Compound; Symmetry; System; Theory; Remark; Result; experiment
beta-copper(I) iodide; P63mc, #186; (10-10) face, film 14.5 angstroms in thickness; HSE06; -; computed smallest direct gap 2.885 eV; bulk CuI (F-43m): band gap = 2.9 eV (298 K, direct)
CoRu3Si8; Pm-3m; -; PBEsol; doubtful: it includes the strain energy of another functional's geometry; energy of mixing from CoSi2 and RuSi2 in the Fm-3m structure -12.46 meV/atom; -
CaLi2; I4/mmm, #139; (100) face, film 13.3 angstroms in thickness; PBEsol; -; density of states within about 0.2 eV of the Fermi level 0.809 states/eV per atom; -
Bi2O6Sr; P-31m, #162; (11-20) face, film 8.4 angstroms in thickness; LDA; -; electron affinity 6.30 eV; -
CoNiCu; P3m1; (11-20) surface, 4.9 Å film; PBEsol; -; surface energy 2.47 J/m²; -
MgSe2Zn; R-3m, #166; V_Mg (q = 0), 28-atom simulation cell, with respect to the elemental phases; MACE-MPA-0 (machine-learned potential); -; formation energy 3.02 eV; -
Hf2SnS6; C2/m; sheet, 1 layer; r2SCAN+D3(BJ); -; hole mass (harmonic mean over directions) 0.433 m_e; -
GaInSb2; P3m1, #156; (11-20) face, film 4.5 angstroms in thickness; PBE; -; ionization energy 4.85 eV; -
wurtzite AlSb; P63mc; -; PBE; -; "lattice constant a 4.387 Å; lattice constant c 7.214 Å; density 4.108 g/cm³; mean distance to the nearest neighbour 2.690 Å; mean distance from Al to its 4 nearest neighbours 2.693 Å"; AlSb (cubic, F-43m): density = 4.26 g/cm³ (298 K)
α-cristobalite GeO2; P41212; -; HSE06@PBE; -; computed smallest direct gap 4.911 eV; GeO2 (rutile, P42/mnm): band gap = 4.6 eV
MoSSe; Cm, #8; two-dimensional crystal, 2 monolayers; PET-OMAD-S+D3(BJ) (machine-learned potential); -; cleavage energy 0.88 J/m²; -
GeMg4Si; P4/mmm, #123; V_Ge (q = 0), 24 atoms per supercell; PBE; doubtful: the moment doesn't fit the electron count, so bands are partly filled on this k-mesh; "net spin moment of the cell 0.765 μB; largest spin moment on one atom 0.012 μB"; -
PtNiSi2; -; (110) film, about 9 Å thick, with Co for the outermost Ni; PBE; -; work function 4.83 eV; -
Cd2S4TeZn3; R3m, #160; (11-20) face, film 4.1 angstroms in thickness; revPBE+D3; -; electron affinity 2.86 eV; -
GeSi5; P-1, #2; Si_i (q = 0), 24-atom simulation cell, Si-rich chemical potentials; PBE+rVV10L; doubtful: it includes the strain energy of another functional's geometry; formation energy 3.11 eV; -
manganese telluride (MnTe); Cmc21, #36; N_i (q = 0), 32 atoms per supercell; HSEsol; -; "computed widest gap near the Fermi level 1.081 eV; computed gap between filled and empty levels 1.081 eV; net spin moment of the cell 1 μB; largest spin moment on one atom 4.416 μB"; undoped MnTe (P63/mmc): band gap = 1.27 eV
niobium diantimonide (NbSb2); C2/m, #12; (110) face, film 13.4 angstroms in thickness; PET-OMAD-S (machine-learned potential); -; surface energy 1.13 J/m²; -
In5P3Sb2; Cm; neutral P vacancy (site 3 of 3), 30-atom cell, from the pure elements; r2SCAN+rVV10+SOC; doubtful: it includes the strain energy of another functional's geometry; formation energy 2.84 eV; -
Al3Mg5; C2, #5; -; LDA; -; "lattice constant a 5.993 Å; lattice constant b 8.637 Å; lattice constant c 6.659 Å; β of the conventional cell 116.0 °"; -
O10Ta3V; Pm, #6; N_O (site 2 of 10), doped with 10% nitrogen; r2SCAN; -; "lattice constant a 3.869 Å; lattice constant b 3.824 Å; lattice constant c 12.81 Å; mean distance from the doped site to its 3 nearest neighbours 2.056 Å; change in volume per atom 0.948 %"; -
GeN8Si2Sn3; Pm, #6; V_N (q = 0) (site 1 of 8), 28 atoms per supercell; PBE; doubtful; "net spin moment of the cell 0.345 μB; largest spin moment on one atom 0.109 μB"; -
Cu2Se2Tl; I4/mmm, #139; (100) face, film 3.8 angstroms in thickness; r2SCAN+SOC; -; work function 5.03 eV; -
SSeSn2; Amm2, #38; two-dimensional crystal, 3 monolayers; r2SCAN+rVV10; doubtful; computed smallest direct gap 0.951 eV; -
GeSn; P63mc, #186; (10-10) face, hydrogen-terminated film, 11.1 Å thick; r2SCAN; -; computed smallest direct gap 0.893 eV; -
Ir5Ru; C2/m, #12; (100) face, film 6.6 angstroms in thickness; LDA; doubtful; density of states within about 0.2 eV of the Fermi level 1.331 states/eV per atom; -
monoclinic aluminum niobate; -; (100) face, film 17.4 angstroms in thickness; PBE; -; electron affinity 4.56 eV; -
Hf3Zr2TiN6; P2/m; -; r2SCAN; doubtful: it includes the strain energy of another functional's geometry; energy of mixing from HfTiN2 and HfZrN2 in the P2/m structure 15.85 meV/atom; -
CoCu5S8; R-3m; -; SevenNet-0 (machine-learned potential); -; volume 16.4 Å³ per atom; -
AgCoIr; Imm2, #44; (100) face, film 6.7 angstroms in thickness; PBEsol; -; work function 4.44 eV; -
1T-titanium diselenide; -; two-dimensional crystal, 2 monolayers; PBE+D3(BJ); -; "mean distance to the nearest neighbour 2.544 Å; height between the outermost atoms 9.080 Å; mean spacing of the layers 5.941 Å"; -
hexagonal gallium(II) sulfide; -; V_S (q = 0), 32-atom simulation cell, +0.8% equibiaxial strain parallel to (0001); PBE+D3(BJ); -; "mean outward shift of the defect site's first shell of neighbours -0.176 Å; largest shift of a host atom 0.179 Å"; -
GeSi; R-3m, #166; (0001) face, hydrogen-terminated film, 12.9 Å thick; LDA; -; electron affinity 3.86 eV; -